DFT results

crystal; symmetry; system; expt.; functional; result
YCu3Al4O12; Im-3; -; -; r²SCAN, harmonic; "lowest zone-center optical phonon frequency from r2SCAN (imaginary modes shown as negative) 156 cm⁻¹; largest vibrational wavenumber at the Brillouin-zone centre (r2SCAN, LO shift omitted) 697 cm⁻¹; lowest wavenumber of the cell-doubling phonons calculated with r2SCAN (negative if imaginary) 127 cm⁻¹; r²SCAN minimum phonon frequency (negative if imaginary, otherwise set to 0) 0 cm⁻¹; r²SCAN maximum phonon frequency ω_max 741 cm⁻¹; average phonon frequency (r2SCAN) 441 cm⁻¹"
PtW; Pmma; -; -; r2SCAN; "DOS(E_F)/(mean DOS on the fuller side) 0.88; average density of states on the fuller side 0.68 per eV per atom"
Br₄KPbTl; Imma; -; -; r2SCAN; formation energy from the elements -1.27 eV per atom
cubic perovskite strontium metagermanate; -; -; bulk modulus = 203 GPa (powder, synchrotron X-ray diffraction at 22-55 GPa); r2SCAN; bulk modulus 193 GPa
BrOTm; P4/nmm; -; -; r2SCAN; atomic volume 20.4 A^3/atom
O₇PbTh₃; P2₁/m; -; -; r2SCAN; r2SCAN high-frequency relative permittivity 4.71
ErCl3; P63/m; -; ErCl3 (C2/m): formation enthalpy = -998.7 kJ/mol (298 K); r2SCAN; formation energy from the elements -2.58 eV per atom
CeCl₆Sn; P3̄1c; -; -; HSE06; calculated band gap 1.29 eV
rock-salt ytterbium(II) oxide; -; -; YbO (Fm-3m): band gap = 0.25 eV (film, optical absorption); HSE06; calculated band gap 0.93 eV
Ba2Pb2BiO8; C2/m; -; -; r2SCAN; spin polarization of the current (negative for minority spin) 0.0 %
Ba₃Se₄Tl₂; P3̄m1; -; -; r²SCAN+rVV10; formation energy from the elements -1.74 eV per atom
MgAl2S4; Pc; start: HSE06; MgAl2S4 (Pnma): optical gap = 4.33 eV (at 13 K, by optical absorption, on a single crystal); G0W0@HSE06; "minimum direct energy gap E_g from HSE06-based G₀W₀ 5.94 eV; excess of the smallest direct quasiparticle bandgap over the fundamental one in one-shot GW from HSE06 0.02 eV"